First-principles data

Formula  Symmetry  System  Method  Result  expt.
SrBS2  C2/m  -  HSE06 hybrid DFT  calculated least direct gap 1.73 eV; calculated band gap with spin-orbit coupling 1.73 eV  -
GaSn3I5BrCl3  P-3  -  HSE06+D3  calculated least direct gap 2.59 eV; calculated band gap with spin-orbit coupling 2.40 eV; density 4.38 g/cm³; energy above competing phases 47 meV/atom  -
Na2Ba4C12H7  P-3m1  -  r2SCAN+rVV10  volume 14.3 Å³ per atom  -
Ti2BN  Cmcm  (010) surface, slab: large  the study of adsorption in BEEF-vdW (on RPBE's structures)  spread of the adsorption energy of H over BEEF-vdW's ensemble 0.09 eV  -
Sr4Bi2ScInO12  P-1  -  r2SCAN+rVV10  net moment 0.00 μB per atom  -
IrGe2  P2/m  -  r2SCAN meta-GGA  density 11.11 g/cm³; energy above competing phases 28 meV/atom; cohesive energy 5.20 eV/atom; states at Fermi level 0.24 per eV per atom  -
Ge5S6  F-43m  hydrogen interstitial (H(i))  r2SCAN, against HSE06's band edges  defect's donor level, below the conduction-band bottom 0.25 eV; defect's acceptor level, above the valence-band top 2.33 eV; defect's deepest level, from the nearer band edge 0.25 eV; formation energy of interstitial H⁺ at the valence-band top -0.49 eV  -
CaNbF6  R-3m  ion: F, by: vacancy, directions: 3  r2SCAN (on a learned potential's structures, which DFT didn't relax again where its forces were small, with any size correction from that potential's own relaxations)  migration barrier for F by vacancies in all three directions 0.53 eV  -
NaAlO2  P63/mmc  -  r2SCAN meta-GGA  net moment 0.00 μB per atom  -
MoTeO6  R-3  -  r2SCAN+U  density 5.50 g/cm³; energy above competing phases 53 meV/atom  -
Si3N4  P2/m  -  r2SCAN meta-GGA  volume 11.4 Å³ per atom  Si3N4 (P63/m): volume = 10.39 Å³/atom (150 K, diffraction)
Y2ThNi2  C2/m  (001) surface, no spin  r2SCAN meta-GGA  work function 3.26 eV  -
ZnC2O4·2H2O  C2/c  -  r2SCAN+rVV10  energy of formation -1.24 eV per atom  -
Li2HgSiO4  Pmn21  hydrogen interstitial (H(i))  the study of a defect in HSE06 (with r2SCAN's lattice and size correction)  formation energy of interstitial H⁺ at the valence-band top, from H2 gas, by HSE06 -1.60 eV  -
Ti4VC5  I4/m  dilute Cu solute  r2SCAN meta-GGA  heat of solution of Cu 2.81 eV; heat of solution of Cu at saturation 2.81 eV; change of volume by one atom of Cu 9.5 Å³; excess of the heat at saturation over that from the element 0.00 eV  -
ordered Hf0.5Ti0.5Ru  P4/mmm  -  r2SCAN meta-GGA  density 11.34 g/cm³; energy above competing phases 40 meV/atom; cohesive energy 6.72 eV/atom; states at Fermi level 0.21 per eV per atom  -